Q: What does DD-r2SCANH give for As5Ga4In (space group I-4m2, No. 119)?
A: The calculated smallest direct gap is 0.957 eV.
Experimentally, Ga0.8In0.2As (alloy, F-43m) has a band gap of 1.13 eV (film, 300 K, direct, epitaxial single crystal on (100) GaAs, n = 1e17 to 1e18 cm-3, electroreflectance).

Task: estimate the WC result for Li3Na3Po2Te (space group Imm2, No. 44) (uniaxially strained by +2.25% along [001]).
Answer: calculated smallest direct gap 1.641 eV

Q: What does DD-r2SCANH give for beta-cristobalite silicon(IV) oxide (space group I-42d, No. 122) (applied [110]–[001] shear of +3%)?
A: The calculated smallest direct gap is 10.53 eV.
In the lab, unstrained SiO2 (P42/mnm) shows an optical gap of 8.75 eV (single crystal, 290 K, optical absorption threshold).

Task: estimate the GW (G0W0@HSE06) result for GaAl3Sb4 (space group P-4m2).
Answer: calculated smallest direct gap 1.787 eV

Task: estimate the GW (G0W0@PBEsol) result for zinc blende beryllium monosulfide ((110) plane strained biaxially by -2%).
Answer: calculated smallest direct gap 6.961 eV

Task: estimate the r2SCAN result for anti-Ruddlesden–Popper As2Ca4O (space group I4/mmm, No. 139).
Answer: calculated smallest direct gap 1.819 eV

Task: estimate the MS-B86bl result for BiLu2O6Sb (space group R3, No. 146) ((0001) plane strained biaxially by -0.5%).
Answer: calculated smallest direct gap 3.633 eV

Q: What does r2SCAN+rVV10 give for zirconium disulphide (space group R-3m, No. 166)?
A: The calculated smallest direct gap is 1.886 eV.

Task: estimate the B3PW91 result for orthorhombic perovskite barium titanium oxide (applied [100]–[001] shear of +1.12%).
Answer: calculated smallest direct gap 4.565 eV
In the lab, unstrained BaTiO3 (tetragonal, P4mm) shows a smallest direct gap of 3.05 eV (single crystal, 298 K, from k^2 extrapolation, optical absorption edge).

Q: What does HSE06 give for BrC2N2Rb (space group C2/m, No. 12) (-2.25% biaxial (001) strain at constant perpendicular cell length)?
A: The calculated smallest direct gap is 6.779 eV.

Task: estimate the WC result for Ba2O8SrV2 (space group R-3m, No. 166).
Answer: calculated smallest direct gap 3.870 eV

Q: What does HSE06 give for Cs2HRbTe (space group P4/mmm, No. 123)?
A: The calculated smallest direct gap is 2.883 eV.

Q: What does r2SCAN+SOC give for Al3GaInSb5 (space group Imm2, No. 44)?
A: The calculated smallest direct gap is 0.758 eV.

Q: What does B3PW91 give for Ga4PAsSb2 (space group Pmm2) (+0.75% uniaxial strain along [010])?
A: The calculated smallest direct gap is 1.049 eV.

Q: What does HSE06 give for Hg3CdSeTe3 (space group Pmm2) (on the lattice of Hg3ZnSeTe3)?
A: The calculated smallest direct gap is 0.295 eV.

Task: estimate the RS-DDH result for HfPtSi (space group F-43m, No. 216) (at 7.5 gigapascals).
Answer: calculated smallest direct gap 2.564 eV

Task: estimate the evGW0@r2SCAN result for calcium pyroantimonate (space group C2/m, No. 12).
Answer: calculated smallest direct gap 5.620 eV

Task: estimate the HSE06 result for Ge2Pb2S3Se (space group R-3m, No. 166).
Answer: calculated smallest direct gap 0.461 eV

Task: estimate the HSE06 result for Hf2SSeTe2 (space group P3m1, No. 156) (remark: doubtful).
Answer: calculated smallest direct gap 1.176 eV

Task: estimate the HSEsol result for Mg4HgSe2Te3 (space group Imm2) (on the lattice of Mg4MnSe2Te3).
Answer: calculated smallest direct gap 1.984 eV

Q: What does PBEsol give for BrCl2Rb (space group R-3m, No. 166)?
A: The calculated smallest direct gap is 2.542 eV.

Task: estimate the DSH+SOC result for As4BeCdGe2 (space group I-4, No. 82) (uniaxially strained by -1% along [001]).
Answer: calculated smallest direct gap 1.090 eV

Q: What does HSE06 give for Br3Pb (space group C2/m, No. 12) (applied [100]–[010] shear of +2.25%)?
A: The calculated smallest direct gap is 2.890 eV.

Q: What does PBEsol give for bct Si (space group I4/mmm) (+0.75% uniaxial strain along [001]) (remark: doubtful: the gap is so narrow that the bands may be crossed or inverted)?
A: The calculated smallest direct gap is 0.172 eV.
In experiments on unstrained Si (crystalline silicon, Fd-3m), the smallest direct gap is 3.35 eV (E0' transition).

Q: What does PBEsol give for InSTeY (space group R3m, No. 160)?
A: The calculated smallest direct gap is 1.435 eV.

Q: What does HSEsol give for TiGeO4 (space group I-4m2) (+2.4% biaxial strain in the (001) plane, other dimensions held)?
A: The calculated smallest direct gap is 4.048 eV.

Q: What does HSEsol give for Ag3AuO2 (space group R-3m, No. 166)?
A: The calculated smallest direct gap is 1.532 eV.

Q: What does HSE06 give for rhombohedral tetraaluminium tricarbide (uniaxially strained by +3% along [11-20])?
A: The calculated smallest direct gap is 2.848 eV.

Q: What does PBEsol+D3 give for Cs4AuI2Cl (space group P2/m)?
A: The calculated smallest direct gap is 3.429 eV.

Task: estimate the HSEsol result for As5Ga6InSb2 (space group Imm2, No. 44) ((001) plane strained biaxially by +2%).
Answer: calculated smallest direct gap 0.524 eV, energy relative to the unstrained cell 6.544 meV/atom and mean in-plane stress, positive in tension 2.079 GPa

Task: estimate the DD-PBE0 result for BaN2Zr (space group P4/nmm, No. 129) (at 8 gigapascals).
Answer: calculated smallest direct gap 1.938 eV
When BaN2Zr (P4/nmm) at ambient pressure is measured, the smallest direct gap is 1.99 eV (298 K, diffuse reflectance).

Task: estimate the HSE06 result for CaMg7O8 (space group P3m1, No. 156).
Answer: calculated smallest direct gap 5.017 eV